According to HSE06, rhombohedral Zr2BiSb in R3m, No. 160 (-0.75% uniaxial strain along [0001]) has a theoretical band gap of 0.0 eV.
At the HSE06 level, L12 TiIr3 in Pm-3m, No. 221 (+1% biaxial strain in the (111) plane) shows a theoretical band gap of 0.0 eV.
According to r2SCANh, BaTiS3 in R-3c has a theoretical band gap of 0.7 eV. In the lab, BaTiS3 (quasi-1D hexagonal, P63cm) shows a band gap of 0.28 eV (optical absorption).
At the OFR2 level, rhombohedral LiGePSe in R3m, No. 160 shows a theoretical band gap of 0.2 eV.